{"formula": "UFeGa", "sg": "P-62m", "xc": "DFT (r2SCAN)", "remark": "doubtful", "net magnetization [μB per atom]": 0.17}
{"formula": "Co4Rh3(11-20)", "sg": "R-3m", "case": "3.9 Å thin film", "xc": "DFT (LDA)", "net magnetization [μB per atom]": 1.35}
{"formula": "EuPt2", "sg": "Fd-3m", "xc": "vdW-DF-cx+U+SOC", "net magnetization [μB per atom]": 2.35, "expt.": "net moment = 2.33 μB/atom (by magnetisation measurements, on a single crystal)"}
{"formula": "PdCuCo6", "sg": "Pmm2", "xc": "DFT (r2SCAN)", "net magnetization [μB per atom]": 1.40}
{"formula": "Ti2Cr2CuTe8", "sg": "Imm2", "xc": "DFT-PBEsol", "net magnetization [μB per atom]": 0.45}
{"formula": "FeAsO4(100)", "sg": "Pmn21", "case": "11.6 Å thin film", "xc": "TASK", "remark": "not the ground state", "net magnetization [μB per atom]": 0.83}
{"formula": "Pd10Mn(100)", "sg": "C2/m", "case": "13.4 Å thin film", "xc": "DFT (r2SCAN)", "net magnetization [μB per atom]": 0.68}
{"formula": "In10Al2Fe9", "sg": "C2", "xc": "HSE03", "net magnetization [μB per atom]": 1.07}
{"formula": "MnTl2Br4Cl2", "sg": "I4/mmm", "xc": "vdW-DF-cx", "net magnetization [μB per atom]": 0.33}
{"formula": "GdS2(001)", "sg": "P21/c", "case": "7.8 Å thin film", "xc": "DFT-PBEsol", "net magnetization [μB per atom]": 2.33}
{"formula": "CoPt2Cu4", "sg": "Immm", "case": "(100) surface, 6.7 Å film", "xc": "DFT-PBEsol", "net magnetization [μB per atom]": 0.30}
{"formula": "Co3Pd3Ni", "sg": "R3m", "xc": "vdW-DF2", "net magnetization [μB per atom]": 0.94}